Computed values

AlAg₂Y [P6₃/mmc, hexagonal]
functional: vdW-DF
calculated band gap: 0.00 eV

AlInCuLiTeS₃ [P1, triclinic]
functional: DFT (PBEsol)
formation energy: -0.75 eV/atom

ordered Hf₀.₇₅Zr₀.₂₅O₂ [P4̄m2, tetragonal], -0.75% (100) biaxial strain
functional: DFT-LDA
energy relative to the unstrained cell: 1.396 meV/atom
mean in-plane stress, positive in tension: -2.809 GPa

BiSrBaAsO₆ [R3, rhombohedral]
functional: HSE06 hybrid DFT
calculated smallest direct gap: 3.890 eV

NbZr [Imma, orthorhombic]
functional: r2SCAN meta-GGA
density of states within about 0.4 eV of the Fermi level: 1.556 states/eV per atom

ScGaAl2N4 [Cmmm], at 8 GPa
functional: r²SCAN+rVV10
volume: 9.1 Å³/atom

Sn₃AgBa [I4mm, tetragonal]
functional: vdW-DF
volume: 32.0 Å³/atom

AgIn₃Au₂ [R3m, rhombohedral]
functional: r2SCAN meta-GGA
formation energy: -0.23 eV/atom

GeSi₄C [Cm, monoclinic]
functional: DFT-LDA
transverse speed of sound in a polycrystal: 4.874 km/s
elastic Debye temperature: 634.6 K

ordered PtI₀.₅Br₁.₅ [P1, triclinic]
functional: r2SCAN meta-GGA
mean electronic relative permittivity: 6.317
long-wavelength refractive index (mean over directions): 2.513

In5P4Sb [Cm], +3% uniaxial strain along [100], other dimensions held
functional: DFT (PBEsol)
lowest optical phonon at the zone centre (negative if imaginary): 42.14 cm⁻¹

RbAgSnCl6 [P312]
functional: PET-OMat-S (machine-learned potential)
formation energy: -1.28 eV/atom

InS [R3m, rhombohedral]
functional: HSE06+D3(BJ)
calculated smallest direct gap: 1.699 eV
expt.: InS (orthorhombic, Pnnm): smallest direct gap 2.58 eV (single crystal, 10 K, optical absorption)

In₃Pd₂Pt [P4/mmm, tetragonal]
functional: DFT (PBEsol)
elastic constant C33: 162.3 GPa
elastic constant C44: 50.53 GPa
Drude plasma energy (mean over directions): 7.145 eV
Drude plasma energy (in the basal plane): 7.334 eV
Drude plasma energy (along c): 6.752 eV
resistivity times mean free path, ρλ (mean over directions): 9.727 10⁻¹⁶ Ω m²

InAgTiZr [P4mm, tetragonal]
functional: MACE-MPA-0 (machine-learned potential)
volume: 19.7 Å³/atom

Bi₄AuAg₃Ca₂Ba₂ [Cm, monoclinic]
functional: r2SCAN meta-GGA
density of states within about 0.4 eV of the Fermi level: 0.074 states/eV per atom